First-principles data

HSE06 predicts that MgCd₂Ge₃As₆ (C2) has an atomic volume of 25 Å³/atom.

PBEsol gives strontium peroxide (Cmcm) (-3% [100] uniaxial strain, lateral dimensions fixed) (remark: without LO-TO splitting) a maximum zone-center phonon frequency (no LO-TO splitting) of 911 cm^-1. As measured, unstrained SrO2 (I4/mmm) has a highest zone-centre phonon of 865 cm⁻¹ (powder, Raman).

r2SCAN predicts that Sr₂CaSnTe₃Se (Pm) (remark: doubtful) has an average electron effective mass of 0.41 m₀.

HSE06 predicts that Ga₄C₃ (R3̄m) has an average electron effective mass of 0.22 m₀.

vdW-DF-C09 predicts that 2H-WS2 (P63/mmc) (at 4.5 GPa) has an atomic volume of 16 Å³/atom. Measurements on WS2 (P63/mmc) at ambient pressure find a volume of 17.68 Å³/atom (diffraction).

BEEF-vdW predicts that Zn₄InGaO₇ (P6₃/mmc) (under biaxial strain of +2.4% in the (0001) plane) has a calculated band gap of 1.0 eV. Measurements on Zn4InGaO7 (amorphous) find an optical gap of 2.85 eV (298 K, nominal target composition, film Zn content differs, Tauc plot).

r2SCAN+rVV10 predicts that Sn2PtS3Te3 (P3m1) (remark: without LO-TO splitting) has a maximum zone-center phonon frequency (no LO-TO splitting) of 311 cm^-1.

HSE06+D3(BJ) predicts that In₂Ga₂S₃Se (Cm) (under biaxial strain of +2% in the (100) plane) (remark: without LO-TO splitting) has a maximum zone-center phonon frequency (no LO-TO splitting) of 339 cm^-1.

r2SCAN predicts that K₂PdH₂ (I4/mmm) has an ε_s of 9.

r2SCAN gives ordered HgTe₀.₂₅Se₀.₇₅ (P4̄3m) a highest Γ-point phonon frequency of the simulation cell of 157.8 cm^-1 and a formation energy referenced to the F4̄3m phases of HgTe and HgSe of 8.636 meV/atom.

r2SCAN gives Pd₄Ag₃ (I4/mmm) (at the lattice parameters of Au₄Ag₃) a ⟨d_NN⟩ of 2.862 Å and a mean distance between the palladium site and the 12 closest atoms of 2.886 Å.

HSE06 predicts that Ag₂B₂SeTe₃ (C2) (under biaxial strain of -1.5% in the (001) plane) has a calculated band gap of 1.7 eV.

PBEsol predicts that MgTiAuZn (F4̄3m) (at the lattice parameters of MgZrAuZn) (remark: without LO-TO splitting) has a maximum zone-center phonon frequency (no LO-TO splitting) of 232 cm^-1.

TASK gives Al₄GeO₈ (C2/m) an average electron effective mass of 0.52 m₀.

rVV10 gives In2SnF4 (I4/mmm) a mass per unit volume of 5.208 g/cc, a ⟨d_NN⟩ of 2.492 Å, a cell length a of 4.115 Å, a cell parameter along the c axis of 15.98 Å and a mean distance between the tin site and the 8 closest atoms of 2.535 Å.

DD-RSH-CAM predicts that silver aluminum oxide (P6₃/mmc) has a calculated smallest valence-to-conduction band gap at the same k-point of 4.738 eV.